DFT results

We ran r2SCAN on L21 DyCu₂In (remark: 4f levels left out) and found that its calculated band gap E_g is 0.00 eV. When Rb₃Cu₂ZnF₉ [Cmcm] is calculated with HSE06, the calculated band gap E_g is 4.26 eV. When CsRbInSb2 [Pnma] is calculated with DD-r2SCANH with r2SCAN's spin-orbit coupling, the calculated band gap E_g is 1.55 eV. We ran r2SCAN+rVV10 on Cu₃Se₄ [P3̄m1] and found that its calculated band gap E_g is 0.00 eV. We ran DD-r2SCANH with spin-orbit coupling on WBSe₃ [P3̄m1] and found that its calculated band gap E_g is 1.60 eV. We ran r2SCAN on Al₅CN₄ [R3m] and found that its calculated band gap E_g is 0.00 eV. In the lab, Ga0.5In0.5As (alloy, F-43m) shows a band gap of 0.72 eV (polycrystal, 300 K, direct, n = 5e16 to 2.5e18 cm-3, photoconductivity). When CuPt-ordered InGaAs₂ is calculated with HSE06, the calculated band gap E_g is 0.50 eV. We ran HSE06 on K2SrBeI4Br2 [Cmc21] and found that its calculated band gap E_g is 5.07 eV. We ran HSE06 on NiPd₃O₈ [R3̄m] and found that its calculated band gap E_g is 2.88 eV. We ran HSE06+D3 on AuBTe₂ [I4̄2d] and found that its calculated band gap E_g is 1.55 eV. We ran r2SCAN on Si₂₉C₃₁ [Cm] and found that its calculated band gap E_g is 2.35 eV. When Mg5ZnSn6Sb12 [I-4] (start: r²SCAN) is calculated with GW (G0W0 from r2SCAN), the calculated band gap E_g is 0.90 eV. We ran r2SCAN+rVV10 on CsTlBr3 [Fm-3m] and found that its calculated band gap E_g is 0.39 eV. We ran HSE06 on HfZr₂TiO₈ [P1̄] and found that its calculated band gap E_g is 4.39 eV. When nickel metavanadate [P2₁/c] is calculated with r2SCANh, the calculated band gap E_g is 2.70 eV. We ran r2SCAN+rVV10 on AgMgBeAlTe₄ [I4̄] and found that its calculated band gap E_g is 1.83 eV. Measurements on ZnTa2O6 (Pbcn) find a band gap of 4.36 eV. When trirutile zinc tantalate is calculated with DD-r2SCANH with spin-orbit coupling, the calculated band gap E_g is 5.11 eV. We ran r2SCAN+rVV10 on K₂MgGeO₄ [Pca2₁] and found that its calculated band gap E_g is 4.38 eV. When V₂MoC₃ [P6̄m2] is calculated with r2SCAN, the calculated band gap E_g is 0.00 eV. When CaGa2N2 [P-6m2] is calculated with HSE06, the calculated band gap E_g is 2.18 eV. When Tl2AlTi(AsO4)3 [P213] is calculated with HSE06, the calculated band gap E_g is 4.36 eV. As measured, CaTa2O6 (phase not stated) has a band gap of 4.0 eV. We ran DD-r2SCANH with spin-orbit coupling on CaTa2O6 [P42/mnm] and found that its calculated band gap E_g is 4.92 eV. When Co3Cm5NbO13 [P21] is calculated with r2SCAN+U, the calculated band gap E_g is 2.13 eV. We ran HSE06 on pyrochlore Lu₂Pt₂O₇ and found that its calculated band gap E_g is 3.36 eV. When Mg₂PtAu [Fm3̄m] is calculated with r2SCAN+rVV10, the calculated band gap E_g is 0.00 eV. When Cr₃VO₆ [R32] is calculated with r2SCAN+U+rVV10, the calculated band gap E_g is 1.51 eV. In the lab, BiInS3 (Pnma) shows a band gap of 1.3 eV (film, 500 nm, optical absorption). We ran HSE06 on BiInS₃ [P2₁/m] and found that its calculated band gap E_g is 1.96 eV. We ran HSE06 on Li₂HgSiSe₄ [I4̄2m] and found that its calculated band gap E_g is 2.17 eV. We ran HSE06 on Gd₂AsO₂ [P1̄] and found that its calculated band gap E_g is 0.34 eV. When RbAu₂PO₄ [I4̄2d] is calculated with HSE06, the calculated band gap E_g is 4.59 eV. We ran HSE06 on RbTlAl₂O₄ [Pbca] and found that its calculated band gap E_g is 3.90 eV. When Rb₄Cd₇In₃Sb₁₃ [R3m] is calculated with HSE06, the calculated band gap E_g is 1.08 eV.